{"formula": "ScMn2B6", "sg": "Immm", "case": "no spin", "xc": "MS1", "density of states N(E) averaged over approximately EF ± 0.4 eV [states/eV per atom]": 0.457}
{"formula": "La4Ni6Au2SiGe7", "sg": "I-42m", "case": "+2% biaxial strain in the (001) plane, other dimensions held", "xc": "DFT-PBEsol", "density of states N(E) averaged over approximately EF ± 0.4 eV [states/eV per atom]": 0.586, "strain-induced change in total energy [meV per atom]": 10.86, "avg. in-plane stress (+ = tension) [GPa]": 4.816}
{"formula": "L10 PdFe", "sg": "P4/mmm", "xc": "LDA+SOC", "remark": "not the ground state", "density of states N(E) averaged over approximately EF ± 0.4 eV [states/eV per atom]": 1.375, "highest spin magnetic moment among all atomic sites [Bohr magnetons]": 2.698, "maximum absolute m_orb over all atomic sites [Bohr magnetons]": 0.113, "experiment": "ordered moment 3.01 μB (for Fe, extrapolated from room temperature to 0 K, by neutron diffraction)"}
{"formula": "orthorhombic Ta3W2Mo intermetallic", "sg": "Cmmm", "case": "-1% equibiaxial strain in (100)", "xc": "DFT (r2SCAN)", "density of states N(E) averaged over approximately EF ± 0.4 eV [states/eV per atom]": 0.725, "avg. in-plane stress (+ = tension) [GPa]": -3.310}
{"formula": "cubic nickel gallium sulfide (Ni2GaS4)", "sg": "Fd-3m", "xc": "HSEsol", "density of states N(E) averaged over approximately EF ± 0.4 eV [states/eV per atom]": 0.561}
{"formula": "trigonal HfWSi2C4", "sg": "P3m1", "case": "P3m1 ordered phase, 10% dissimilar pairs", "xc": "hybrid DFT (HSE06)", "density of states N(E) averaged over approximately EF ± 0.4 eV [states/eV per atom]": 0.205}
{"formula": "monoclinic zirconium niobium carbide (Zr5NbC5)", "sg": "C2/m", "case": "+1.5% [001] uniaxial strain, lateral dimensions fixed", "xc": "r²SCAN+D3(BJ)-ATM", "density of states N(E) averaged over approximately EF ± 0.4 eV [states/eV per atom]": 0.315, "strain-induced change in total energy [meV per atom]": 3.865, "uniaxial stress (+ tensile, − compressive) [GPa]": 5.913}
{"formula": "La2Ni17", "sg": "R-3m", "xc": "DFT-PBEsol", "density of states N(E) averaged over approximately EF ± 0.4 eV [states/eV per atom]": 1.453, "spin polarization near the Fermi level [%]": -42.91, "Voigt–Reuss–Hill shear modulus [GPa]": 77.40, "VRH-averaged elastic modulus E [GPa]": 201.3, "stiffness matrix element C11 [GPa]": 275.9, "stiffness matrix element C12 [GPa]": 119.4}
{"formula": "In6N2P3Sb", "sg": "Pm", "case": "+1% biaxial strain in the (010) plane", "xc": "DFT-PBEsol", "density of states N(E) averaged over approximately EF ± 0.4 eV [states/eV per atom]": 0.121, "strain-induced change in total energy [meV per atom]": 1.868, "avg. in-plane stress (+ = tension) [GPa]": 1.381}
{"formula": "hexagonal rhenium niobium tungsten selenide (ReNb2WSe8)", "sg": "P-6m2", "xc": "r²SCAN+rVV10", "density of states N(E) averaged over approximately EF ± 0.4 eV [states/eV per atom]": 0.528}
{"formula": "monoclinic Mo2Ru7Co3 intermetallic", "sg": "Pm", "xc": "hybrid DFT (HSE06)", "density of states N(E) averaged over approximately EF ± 0.4 eV [states/eV per atom]": 0.575, "spin polarization near the Fermi level [%]": -4.91, "highest spin magnetic moment among all atomic sites [Bohr magnetons]": 2.275}
{"formula": "orthorhombic Ta2Ni5Pd5 intermetallic", "sg": "Pmmm", "case": "under uniaxial strain of -2% in the [010] direction", "xc": "optB88-vdW", "density of states N(E) averaged over approximately EF ± 0.4 eV [states/eV per atom]": 0.762}
{"formula": "orthorhombic lanthanum bismuth telluride (La2BiTe)", "sg": "Pmmm", "xc": "DFT (r2SCAN)", "density of states N(E) averaged over approximately EF ± 0.4 eV [states/eV per atom]": 0.520, "ΔE vs. I41/amd order [meV per atom]": 0.632}
{"formula": "tetragonal Ni3PdPt4Pb4 intermetallic", "sg": "I4mm", "case": "(100)-plane biaxial strain: +3%, cell clamped out of plane", "xc": "BLYP", "density of states N(E) averaged over approximately EF ± 0.4 eV [states/eV per atom]": 0.926}
{"formula": "trigonal Ga6SeTe8", "sg": "P3m1", "case": "constrained to the Sb6SeTe8 lattice", "xc": "r²SCAN+rVV10", "density of states N(E) averaged over approximately EF ± 0.4 eV [states/eV per atom]": 0.404}
{"formula": "triclinic C3H6N10Te3", "sg": "P1", "case": "at 2 GPa", "xc": "rVV10", "density of states N(E) averaged over approximately EF ± 0.4 eV [states/eV per atom]": 0.150}